At the r²SCAN level, CoAuCu [P3m1] (+3% biaxial strain in the (11-20) plane, other dimensions held) shows an average nearest-neighbour interatomic distance of 2.615 Å, a minimum first-shell distance around Cu of 2.566 Å and a maximum distance from Cu to its first-shell neighbors of 2.860 Å.
According to r²SCAN, tetragonal AuPd2Sc3 [P4/mmm, no. 123] (on the lattice of Sc3Pd2Cu) has a DOS near EF (about ±0.2 eV) of 0.646 states/eV per atom.
At the GAM level, rhombohedral Hg3MgS3Se [R3m, no. 160] shows a V/N of 27.8 Å³/atom.
According to r²SCAN, tetragonal K5PS [P4/mmm, no. 123] has a calculated band gap of 1.03 eV.
According to GGA-PBEsol, cubic MoO6Ra2Y [Fm-3m, no. 225] (+1.5% biaxial strain in the (001) plane) has a DOS near EF (about ±0.2 eV) of 0.363 states/eV per atom, an energy relative to the unstrained structure of 6.450 meV atom⁻¹ and a mean in-plane stress σ∥ (positive = tensile) of 4.431 GPa.
According to GGA-PBEsol, Y4Au3Zn [P4/mmm] has a V/N of 22.2 Å³/atom.
At the SevenNet-0 (machine-learned potential) level, MgY2ScP [P4/mmm] shows an elastic stiffness constant C44 of 11.51 GPa, a Poisson's ratio (Voigt–Reuss–Hill average) of 0.322, a polycrystalline longitudinal elastic wave velocity vl of 5.109 km/s, a polycrystalline shear wave velocity of 2.619 km/s and a Debye temperature from elastic wave velocities of 287.4 K.
In experiments on SeZn (F-43m), the volume is 22.55 Å³/atom (diffraction). According to r²SCAN, sphalerite SeZn has a V/N of 22.7 Å³/atom.
At the r2SCAN+SOC level, orthorhombic AuBr3Fr4 [Cmmm, no. 65] shows a direction-averaged hole mass mh (harmonic mean) of 1.583 m_0.
According to HSE, Ag2HgSiO4 [I-42m] (remark: doubtful) has a calculated band gap of 1.04 eV.
At the vdW-DF-cx level, rhombohedral H6MnNa3 [R-3, no. 148] shows a total magnetic moment per atom of 0.20 Bohr magnetons per atom.
According to HSE, Ca3La3As2PS3 [Cm] has a ΔEf of -1.98 eV atom⁻¹.